DFT results

rVV10 run on corundum-type Ti2O3 [R-3c], +1.5% uniaxial strain along [0001] finished: atomic volume = 10.7 Å³ per atom; vs experiment: unstrained Ti2O3 (R-3c): volume 10.44 Å³/atom (diffraction)
WC run on Zn2SSe [P-4m2] finished: theoretical direct gap E_g,dir = 1.340 eV
PBE+D3(BJ) run on ZrCl3 (zirconium(III) chloride) [P6_3/mcm] finished: formation energy per atom = -1.86 eV/atom; vs experiment: ZrCl3 (phase not stated): formation enthalpy -179 kcal/mol (single crystal, 298.15 K)
PBEsol run on Rh2Th [P6_3/mmc] (remark: without LO-TO splitting) finished: highest-frequency Γ mode without LO–TO splitting = 155 cm-1